Task: estimate the LDA result for KHCl2 [I4/mcm, No. 140].
Answer: mean atomic volume 21 Å³/atom

Q: What does SevenNet-l3i5+D3(BJ) (machine-learned potential) give for C10H15N3O8 [P1, No. 1] (at p = 2 GPa)?
A: The mean atomic volume is 8 Å³/atom.
In experiments on C10H15N3O8 (P1) at ambient pressure, the volume is 8.78 Å³/atom (291 K, diffraction).

Q: What does optB88-vdW give for PbAg2Pd3 [Cmmm, No. 65]?
A: The mean atomic volume is 18 Å³/atom.

Task: estimate the r²SCAN result for iron monoaluminide [Pm-3m, No. 221] (uniaxially strained by +1% along [110]).
Answer: mean atomic volume 12 Å³/atom
Experiment gives unstrained FeAl (Pm-3m) a volume of 12.32 Å³/atom (diffraction).

Task: estimate the PBEsol result for calcium orthostannate [Pbam, No. 55] ((100)-plane biaxial strain: +1%).
Answer: mean atomic volume 13 Å³/atom
In experiments on unstrained Ca2SnO4 (Pbam), the volume is 13.02 Å³/atom (diffraction).

Task: estimate the rev-vdW-DF2 result for ordered Hf0.25Zr0.25Ti0.5Te2 [P2/m, No. 10] (uniaxially strained by -1.5% along [100]).
Answer: mean atomic volume 28 Å³/atom

Q: What does PET-OMat-S (machine-learned potential) give for Zr6MnSn2 [P-62m]?
A: The mean atomic volume is 22 Å³/atom.

Task: estimate the PBEsol result for Y2La4Ge3Se3 [P-1, No. 2].
Answer: mean atomic volume 27 Å³/atom

Q: What does EAM (force field) give for Cu3Pt2Co2 [C2/m, No. 12]?
A: The mean atomic volume is 12 Å³/atom.

Task: estimate the vdW-DF3-opt1 result for PtSrO3 [P6_3/mmc, No. 194].
Answer: mean atomic volume 14 Å³/atom

Task: estimate the SevenNet-l3i5 (machine-learned potential) result for Pd2Pb [P63/mmc] (-1% biaxial strain in the (0001) plane).
Answer: mean atomic volume 18 Å³/atom

Task: estimate the PET-MAD-S 1.6+D3(BJ) (machine-learned potential) result for C6H4F4Br2P2 [P-1, No. 2].
Answer: mean atomic volume 16 Å³/atom

Task: estimate the PBEsol result for CoIrLaO6 [P312, No. 149] (at p = 2 GPa).
Answer: mean atomic volume 12 Å³/atom

Q: What does MACE-MPA-0 (machine-learned potential) give for Y2SiSe [R-3m]?
A: The mean atomic volume is 25 Å³/atom.

Task: estimate the r²SCAN result for ordered Ba0.25Sr0.75ZrO3 [P-42m, No. 111] ((001)-plane biaxial strain: -0.5%).
Answer: mean atomic volume 14 Å³/atom

Task: estimate the PBEsol result for Cu9NiPt2 [Cmmm, No. 65] ((001)-plane biaxial strain: +3%).
Answer: mean atomic volume 12 Å³/atom